First-principles data

At the PBEsol level, Ba2SnPbO6 [P4/mmm] (remark: without LO-TO splitting) shows a highest zone-center phonon of 642 cm-1.

At the PBEsol level, hexagonal Li<sub>3</sub>P (remark: without LO-TO splitting) shows a highest zone-center phonon of 493 cm-1.

At the r²SCAN level, InAgS<sub>2</sub> [I4/mcm, #140] (remark: without LO-TO splitting) shows a highest zone-center phonon of 358 cm-1.

At the LDA level, ordered Sn<sub>0.75</sub>Ge<sub>0.25</sub>Se [Cm, #8] (remark: without LO-TO splitting) shows a highest zone-center phonon of 160 cm-1.

At the PET-OMat-S (machine-learned potential) level, NiNbSi<sub>2</sub> [I-4m2, #119] (remark: without LO-TO splitting) shows a highest zone-center phonon of 410 cm-1.

At the rVV10 level, delta′-NbN (remark: without LO-TO splitting) shows a highest zone-center phonon of 627 cm-1.

According to PBEsol, B<sub>3</sub>PAsSb [P3m1, #156] (remark: without LO-TO splitting) has a highest zone-center phonon of 778 cm-1.

At the PBEsol level, monoclinic VAg<sub>3</sub>O<sub>4</sub> (-2.25% biaxial strain in the (001) plane) (remark: without LO-TO splitting) shows a highest zone-center phonon of 793 cm-1. In the lab, unstrained VAg3O4 (C2/c) shows a highest zone-centre phonon of 822 cm⁻¹ (powder, 295 K, Raman spectroscopy).

At the LDA level, CdLiF<sub>3</sub> [Pm-3m, #221] (remark: without LO-TO splitting) shows a highest zone-center phonon of 538 cm-1.

According to PBEsol, CLYC (YLiCs<sub>2</sub>Cl<sub>6</sub>) (-1% uniaxial strain along [110]) (remark: without LO-TO splitting) has a highest zone-center phonon of 283 cm-1.

According to MACE-MPA-0 (machine-learned potential), CaBaOS [Cmcm, #63] (remark: without LO-TO splitting) has a highest zone-center phonon of 546 cm-1.

At the r²SCAN level, In<sub>2</sub>CH<sub>2</sub> [I-4m2, #119] (remark: without LO-TO splitting) shows a highest zone-center phonon of 1330 cm-1.

At the PET-OMAD-S (machine-learned potential) level, Nb<sub>4</sub>Pb<sub>3</sub>Sr<sub>3</sub>S<sub>16</sub> [C2/m, #12] (remark: without LO-TO splitting) shows a highest zone-center phonon of 475 cm-1.

According to PBE, cubic PbCsCl<sub>3</sub> [Pm-3m, #221] (+1.6% biaxial strain in the (001) plane) (remark: without LO-TO splitting) has a highest zone-center phonon of 120 cm-1.

At the PBEsol level, ThGeSe [I4/mmm, #139] (on the lattice of ThGeTe) (remark: without LO-TO splitting) shows a highest zone-center phonon of 163 cm-1.

At the SCAN level, AlTa [P4/mmm, #123] (remark: without LO-TO splitting) shows a highest zone-center phonon of 289 cm-1.

At the MACE-MPA-0 (machine-learned potential) level, ordered MgSn<sub>0.5</sub>Ge<sub>0.5</sub>O<sub>3</sub> [R3, #146] (remark: without LO-TO splitting) shows a highest zone-center phonon of 638 cm-1.

According to PBE+D3(BJ), BaI2 [P-3m1] (remark: without LO-TO splitting) has a highest zone-center phonon of 98 cm-1.

At the SevenNet-l3i5 (machine-learned potential) level, YScSi<sub>2</sub>O<sub>7</sub> [C2, #5] (remark: without LO-TO splitting) shows a highest zone-center phonon of 1027 cm-1.

According to PET-OMat-S (machine-learned potential), ordered Mg<sub>0.5</sub>Zn<sub>0.5</sub>Se<sub>0.5</sub>Te<sub>0.5</sub> [Pmm2, #25] (+1% biaxial strain in the (001) plane) (remark: without LO-TO splitting) has a highest zone-center phonon of 266 cm-1.

According to PBEsol, AlAg [Fd-3m, #227] (remark: without LO-TO splitting) has a highest zone-center phonon of 232 cm-1.

According to rSCAN, Ca<sub>3</sub>CSe [Pm-3m, #221] (on the lattice of Ca3CTe) (remark: without LO-TO splitting) has a highest zone-center phonon of 341 cm-1.

According to PET-OMat-S (machine-learned potential), CoCdF<sub>4</sub> [Cmmm, #65] (on the lattice of MgCoF4) (remark: without LO-TO splitting) has a highest zone-center phonon of 604 cm-1.

At the PBEsol level, MgZnO2 [P3m1] (at 1.5 GPa) (remark: without LO-TO splitting) shows a highest zone-center phonon of 546 cm-1.